Computed values

## La5Mo2O12 (space group C2/m)
DFT-r2SCAN results
remark: the magnetic order is undecided
magnetic moment: 0.05 μB per atom

## ordered AgCd0.5Zn1.5GaS4 (space group P1)
DFT-HSE06 results
computed band gap: 2.66 eV

## Zr4FeCo (space group I422)
DFT-r2SCAN results
computed band gap: 0.00 eV

## Fe7Ni2 (space group P-3m1), Ne(i) defect
DFT-r2SCAN results
remark: with the framework broken
binding energy of one added Ne atom: -7.88 eV

## Gd2Ni2Al (space group Immm)
DFT-r2SCAN results
volume: 18.9 Å³ per atom

## ordered Hf0.5Zr0.5O2 (space group P21/c), (1 1 -1) facet
DFT-r2SCAN results
surface energy: 1.29 J/m²

## KPrSiSe4 (space group P21)
DFT-r2SCAN results
shear modulus: 13 GPa
Young's modulus: 31 GPa

## Sc6As2S (space group C2/m)
DFT-r2SCAN results
volume: 20.3 Å³ per atom

## Mg2NbN3 (space group C2/c)
MS2 results
volume: 10.3 Å³ per atom

## Cu4ZnAl5 (space group P-3m1), (01-13) facet
DFT-r2SCAN results
surface energy: 1.24 J/m²

## RuSe2 (space group Pa-3)
r2SCAN+rVV10 results
density: 8.16 g/cm³
energy above competing phases: -204 meV/atom
cohesive energy: 4.58 eV/atom
experiment: density 8.25 g/cm³ (pyrite), cohesive energy 4.59 eV per atom (heats of formation)

## Ni5O8 (space group R-3m), (10-17) facet
DFT-r2SCAN results
remark: may be polar
surface energy: 1.25 J/m²

## La2InTe (space group P4/mmm)
DFT-HSE06 results
computed band gap: 0.00 eV

## K2Pb2Te3 (space group Pnma), (0 0 1) facet
r2SCAN+rVV10 results
surface energy: 0.26 J/m²

## Cr3Si-type Nb3Rh, (1 0 0) facet
DFT-r2SCAN results
remark: on the Nb2Rh side of (100), next to Nb
barrier to splitting adsorbed CH4 in r2SCAN: 0.34 eV
barrier to splitting gaseous CH4 in r2SCAN: 0.085 eV
energy of CH4's fragments side by side in r2SCAN: -0.96 eV
transition-state energy for splitting CH4 in r2SCAN: 0.09 eV

## AuAlS2 (space group P63/mmc)
r2SCAN+rVV10 results
bulk modulus: 91 GPa

## SrAl2O4 (space group P21)
evGW0 results
computed band gap: 7.67 eV
experiment: optical gap 6.5 eV (onset of fundamental absorption in VUV spectra)

## SrZnAsF (space group P4/nmm)
a search for surface states (r2SCAN) results
computed reach of empty surface states into the gap: 0.00 eV
computed reach of filled surface states into the gap: 0.19 eV
computed part of the gap that surface states fill: 0.19 eV

## GdTe3 (space group Cmcm)
r2SCAN+rVV10 results
density: 7.40 g/cm³
energy above competing phases: -19 meV/atom
cohesive energy: 4.04 eV/atom
states at Fermi level: 0.20 per eV per atom

## Li2AuGe (space group F-43m)
r2SCAN+rVV10 results
shear modulus: 38 GPa
Young's modulus: 97 GPa

## Mg4ZnSe5 (space group Cmc21), (110) surface
DFT-r2SCAN results
surface energy: 0.47 J/m²

## CoNiSb6 (space group C2/m), (1 0 0) facet, spin-restricted
r2SCAN+rVV10 results
surface energy: 0.84 J/m²

## Sr16Al24O48Se3S (space group F-43m)
DFT-HSE06 results
computed band gap: 4.16 eV

## Mg7RhMo16O32 (space group I-42m)
r2SCAN+U results
volume: 12.2 Å³ per atom